With LDA, we obtain for Co2CuPtNi2Si6 in Pm (1 + 1 superlattice) (remark: doubtful: it includes the strain energy of another functional's geometry) a formation enthalpy of -0.4 eV per atom.
Calculations on monoclinic La₂Y₂PTeSe₂ in P2/m, #10 (superlattice, 2/2 stacking) with MACE-MPA-0 (machine-learned potential) yield a bulk elastic modulus of 67 GPa.
With PBEsol, we obtain for tetragonal YZn₂Al₂ in P4/nmm, #129 a cell volume per atom of 18 Å^3/atom.
With RS-DDH, we obtain for tetragonal Ga₂SSe₂ in I4₁md, #109 a median energy of optical transitions of 6.760 eV.
Calculations on MoWFe2Pt4 in P4/mmm (2 + 2 superlattice) with PBEsol yield a calculated band gap E_g of 0.0 eV.
With PBEsol, we obtain for rhombohedral CaPdAlSi in R3m, #160 a cell volume per atom of 20 Å^3/atom.
With r2SCAN-L, we obtain for CdZn2BiSb in P-3m1 (2 + 2 superlattice) (remark: doubtful: it includes the strain energy of another functional's geometry) a formation enthalpy of 0.0 eV per atom.
With LDA, we obtain for tetragonal SrCaMgGa₇ in P4̄m2, #115 (superlattice, 2/2 stacking) a density of states within about 0.4 eV of the Fermi energy of 0.247 states/eV per atom.
Calculations on MoMnFeGa in F-43m with PBEsol yield a formation enthalpy of -0.1 eV per atom.
Calculations on monoclinic potassium gallium disulfide (KGaS₂) in C2, #5 with r2SCAN yield a Ga–neighbour distance averaged over the 4 closest atoms of 2.286 angstrom.
Calculations on rhombohedral SmInTe₂ in R3̄m, #166 with r2SCAN yield a magnetic moment per atom of 1.4 μB per atom.
Calculations on tetragonal Rb₂CuAuC₄ in P4/mmm, #123 (superlattice, 2/2 stacking) with PBEsol (remark: doubtful: differences from other cells or methods may come from unequal k-meshes, smearings or other settings) yield a R(589 nm) of 23.72 %, a refractive index n (λ = 589 nm) of 2.821 and an extinction coefficient k at 589 nm of 0.438.
With HSE06, we obtain for rhombohedral Zr₃Ta₃Ir₂ in R32, #155 a density of states within about 0.4 eV of the Fermi energy of 0.555 states/eV per atom.
With HSE06, we obtain for rhombohedral HoCsSe₂ in R3̄m, #166 a magnetic moment per atom of 1.0 μB per atom.
Calculations on orthorhombic TiIr₅ in Cmmm, #65 with r2SCAN yield a formation enthalpy of -0.5 eV per atom.
With MACE-MPA-0 (machine-learned potential), we obtain for tetragonal Ta₆RhSb in P4̄m2, #115 (superlattice, 2/2 stacking) a formation enthalpy of -0.2 eV per atom.
Calculations on monoclinic LaAlSe₂ in Pm, #6 with PET-OMAD-S (machine-learned potential) yield a G_H of 29.74 GPa, an aggregate Young's modulus Y (VRH) of 75.68 GPa, a highest Gamma-point phonon wavenumber of the calculated cell of 306.1 cm⁻¹, a Poisson's ratio (Voigt–Reuss–Hill average) of 0.272, a polycrystalline longitudinal sound velocity of 4.130 km s⁻¹ and a v_t (polycrystal) of 2.311 km s⁻¹.
With r2SCAN, we obtain for orthorhombic NbVMo₂B₄ in Amm2, #38 a cell volume per atom of 10 Å^3/atom.
With PET-OMAD-S (machine-learned potential), we obtain for tetragonal Y₃ZrIr₂Rh₂ in P4/mmm, #123 (superlattice, 4/4 stacking) a cell volume per atom of 19 Å^3/atom.
With PET-OMat-S (machine-learned potential), we obtain for tetragonal MgZnO₂ in P4/mmm, #123 (superlattice, 1/1 stacking) a bulk elastic modulus of 153 GPa.
Calculations on rhombohedral TiTaRuNi₃ in R3m, #160 with MACE-MPA-0 (machine-learned potential) yield a cell volume per atom of 13 Å^3/atom.
Calculations on tetragonal KAgBr₂ in P4/mmm, #123 (superlattice, 1/1 stacking) with PET-OMat-S+D3(BJ) (machine-learned potential) yield a G_H of 9.94 GPa, an aggregate Young's modulus Y (VRH) of 26.40 GPa, a Poisson's ratio (Voigt–Reuss–Hill average) of 0.329, a polycrystalline longitudinal sound velocity of 2.959 km s⁻¹, a v_t (polycrystal) of 1.496 km s⁻¹ and a Debye temperature Θ_D from the average sound velocity of 163.1 K.
Calculations on SbRh3 in Pm-3m with PBEsol (remark: doubtful: the average over energy may be far from the value at the Fermi level itself, and can even change the other way) yield a density of states within about 0.4 eV of the Fermi energy of 0.763 states/eV per atom.
With PET-MAD-S 1.6 (machine-learned potential), we obtain for trigonal Hf₃Zr₃Ge₂N in P31m, #157 (superlattice, 1/1 stacking) a G_H of 48.35 GPa, an aggregate Young's modulus Y (VRH) of 125.9 GPa, a highest Gamma-point phonon wavenumber of the calculated cell of 414.0 cm⁻¹, a Poisson's ratio (Voigt–Reuss–Hill average) of 0.302, a polycrystalline longitudinal sound velocity of 4.380 km s⁻¹ and a v_t (polycrystal) of 2.334 km s⁻¹.
Calculations on monoclinic In₄HgSeTeS in P2/m, #10 (superlattice, 1/1 stacking) with PBEsol yield a density of states within about 0.4 eV of the Fermi energy of 0.346 states/eV per atom.
Calculations on Cu3Au-type PtCu₃ with PET-OMat-S (machine-learned potential) yield a formation enthalpy of -0.1 eV per atom. Experimentally, it has a formation enthalpy of -43.2 kJ/mol.
Calculations on U2SbAsSe2 in P21/m (2 + 2 superlattice) with HSE06 (remark: doubtful: it includes the strain energy of another functional's geometry) yield a formation enthalpy of -1.4 eV per atom.
With PBEsol, we obtain for monoclinic Rb₂AlGaS₄ in C2, #5 (superlattice, 1/1 stacking) an electron effective mass of 0.39 m0.
Calculations on rhombohedral Ba₂Cu₃ in R3̄m, #166 with TM (remark: doubtful: it includes the strain energy of another functional's geometry) yield a formation enthalpy of 0.2 eV per atom.
With HSE06, we obtain for Mg2CrMoN4 in P-3m1 (2 + 2 superlattice) a calculated band gap E_g of 0.0 eV.
With r2SCAN, we obtain for tetragonal SrPd₂GaSi in P4/nmm, #129 a cell volume per atom of 19 Å^3/atom.
With r2SCAN+SOC, we obtain for tetragonal BaAuP in I4̄m2, #119 a density of states within about 0.4 eV of the Fermi energy of 0.221 states/eV per atom.